Calculated properties

Ni6BSi2 (P-62m) by PET-MAD-S 1.6 (machine-learned potential) → V/N 10.0 Å3/atom; vs measured: volume 10.38 Å³/atom (diffraction)
2H-SiC (P63mc), at 12 GPa, started as wurtzite by Vashishta (force field) → V/N 9.7 Å3/atom; vs measured: SiC (P63mc) at ambient pressure: volume 10.34 Å³/atom (diffraction)
orthorhombic Fe₁₁MoSm (Imm2) by GGA-PBE → V/N 13.1 Å3/atom
hexagonal B₂NSb (P6̄m2) by rev-vdW-DF2 → V/N 15.4 Å3/atom
cubic SrBaGe₆ (Fm3̄m) by r²SCAN → V/N 23.5 Å3/atom
hexagonal TiHfN₂ (P6̄m2), (112̄0) biaxial strain, ε = -1% by MACE-MPA-0 (machine-learned potential) → V/N 10.5 Å3/atom
orthorhombic Mo₃W₄ (Fmm2), uniaxially strained by -1% along [010] by PET-MAD-S 1.6 (machine-learned potential) → V/N 15.8 Å3/atom
MoWO6 (P4mm), +3% uniaxial strain along [100] by GGA-PBEsol → V/N 14.0 Å3/atom
rhombohedral Nb₄HfC₅ (R3̄m) by GGA-PBEsol → V/N 11.2 Å3/atom
ZrPtSi2 (Pmn21), -3% biaxial strain in the (001) plane by DFT-LDA → V/N 14.8 Å3/atom
orthorhombic Pd₅CuP₂As₂ (Fmm2), (010) biaxial strain, ε = +2.4% by PET-OMat-S (machine-learned potential) → V/N 18.3 Å3/atom
hexagonal MoWS₂Se₂ (P6̄m2), (0001) biaxial strain, ε = +3.6% by MACE-MPA-0+D3(BJ) (machine-learned potential) → V/N 20.4 Å3/atom
tetragonal Al₂GaF₉ (P4/mmm), uniaxially strained by -1% along [110] by SevenNet-l3i5 (machine-learned potential) → V/N 12.6 Å3/atom
trigonal In₂CS (P3m1) by PBE+D3(BJ) → V/N 21.2 Å3/atom
cubic LaSc₃B (Pm3̄m) by MACE-MPA-0 (machine-learned potential) → V/N 22.6 Å3/atom
tetragonal Al₈Fe₄Zr (I4/mmm), AFM stacking of FM (110) layers by GGA-PBEsol → V/N 13.7 Å3/atom
Ru2Ge (P63/mmc), at 4.5 GPa by r²SCAN → V/N 13.8 Å3/atom
trigonal CrNbTiN₃ (P3̄m1), P3̄m1 ordering, 0% unlike pairs by PET-OMat-S (machine-learned potential) → V/N 9.8 Å3/atom
tetragonal TiZrSn₂O₆ (P4mm), under an applied pressure of 2 GPa by PET-MAD-S 1.6 (machine-learned potential) → V/N 13.5 Å3/atom
HfZr4C2N3 (R3m), at 8 GPa by GGA-PBEsol → V/N 11.8 Å3/atom
monoclinic Al₅Ga₂As₇ (C2), (100) biaxial strain, ε = +1.5% by GFN1-xTB (tight binding) → V/N 22.6 Å3/atom
trigonal NbTi₂N₃ (P3̄m1), uniaxially strained by +0.75% along [0001] by BLYP → V/N 10.4 Å3/atom
tetragonal Hf₂BiKO₆ (P4/mmm) by PET-OMat-S (machine-learned potential) → V/N 14.0 Å3/atom
B2 cobalt aluminide (Pm3̄m), (001) biaxial strain, ε = +1% by GGA-PBEsol → V/N 11.5 Å3/atom
cubic platinum monogermanide (PtGe) (F4̄3m), under an applied pressure of 4 GPa by MACE-MPA-0 (machine-learned potential) → V/N 21.0 Å3/atom; vs measured: PtGe (Pnma) at ambient pressure: volume 16.08 Å³/atom (diffraction)
SnGe (F-43m) by GGA-PBE → V/N 30.0 Å3/atom
orthorhombic Ti₂MnP₂O₁₀ (Fdd2) by PBE+U → V/N 11.4 Å3/atom
rhombohedral Ta₂VTi₂C₅ (R3̄m), (0001) biaxial strain, ε = +1.5% by GGA-PBEsol → V/N 10.3 Å3/atom
cubic manganese disulfide (MnS₂) (Pa3̄), uniaxially strained by -0.75% along [111] by MACE-MPA-0 (machine-learned potential) → V/N 13.6 Å3/atom
cubic gallium nitride by DFT-LDA → V/N 11.5 Å3/atom; vs measured: GaN (P63mc): volume 11.52 Å³/atom (diffraction)
tetragonal Ag₂Sc (I4/mmm), uniaxially strained by +1.5% along [110] by GGA-PBE → V/N 19.2 Å3/atom
tetragonal TaV₄C₅ (I4/mmm) by MACE-MPA-0 (machine-learned potential) → V/N 9.5 Å3/atom